Pb1 Sn1 [P4/mmm, tetragonal] | MACE-MPA-0 (machine-learned potential) | formation energy per atom 0.14 eV/atom
O4 Ti1 W1 [Cmmm, orthorhombic], (010) biaxial strain, ε = -2% | revPBE | DOS at the Fermi level 0.600 states/eV per atom | elastic strain energy 16.52 meV/atom | ⟨σ_∥⟩ (tension positive) -13.00 GPa
Pb1 Te2 Zn1 [P3m1, trigonal] | rev-vdW-DF2 | electron effective mass 0.30 m₀
Nb1 V1 W2 [Cm, monoclinic] | DFT-LDA | density of states N(E) averaged over approximately E_F ± 0.4 eV 0.780 states/eV per atom
Ge5 O6 [P21/c, monoclinic] | rev-vdW-DF2 | formation energy per atom -1.48 eV/atom
O6 Ru1 Sn1 Sr2 [I4/m, tetragonal] | MACE-MPA-0 (machine-learned potential) | average volume per atom 13.2 Å³/atom
Fe1 O6 Pb2 Ta1 [P4/mmm, tetragonal] | GGA-PBEsol (remark: not the ground state) | density of states N(E) averaged over approximately E_F ± 0.2 eV 0.303 states/eV per atom | spin polarisation of the electronic states near the Fermi level -45.56 % | largest atomic spin magnetic moment 3.246 μB [observed: Fe1 O6 Pb2 Ta1 (alloy, R3m): ordered moment 3.08 μB (for Fe, 10 K, neutron powder diffraction)]
Ge1 Ni3 Pt1 Si3 [Pm, monoclinic] | GGA-PBEsol | shortest Pt nearest-neighbour distance 2.370 angstrom | longest Pt bond length in the first coordination shell 2.828 angstrom
Sb2 Se2 Te1, isolated sheet | rev-vdW-DF2 (remark: doubtful) | electron affinity χ 3.53 eV
1T-PdSe2, P = 3 GPa | revPBE | calculated band-gap energy 0.00 eV [observed: PdSe2 (Pbca) at ambient pressure: band gap 0.4 eV (thermal gap)]
Al1 Ga2 P3 [Imm2, orthorhombic], P = 8 GPa | WC | average volume per atom 19.0 Å³/atom
Mg6 S3 Se1 Te2 [P3m1, trigonal] | PW91 (remark: doubtful: it includes the strain energy of another functional's geometry) | formation energy per atom -1.22 eV/atom
GaBN2 [R3m], at 20 GPa | WC | orientationally averaged effective hole mass (harmonic average) 0.610 m₀
β-Ti | GFN1-xTB (tight binding) | average volume per atom 17.8 Å³/atom [observed: volume 17.68 Å³/atom (298 K, diffraction)]
Ge3P4 [P63/m] | HSE06 hybrid DFT | calculated band-gap energy 0.00 eV
3R-WS2 [R3m, rhombohedral], -2.25% biaxial (0001) strain at constant perpendicular cell length | GW (G0W0@PBE) | calculated lowest direct bandgap 2.755 eV [observed: unstrained WS2 (3R, R3m): smallest direct gap 2.06 eV (77 K, A exciton transition energy, exciton binding not added)]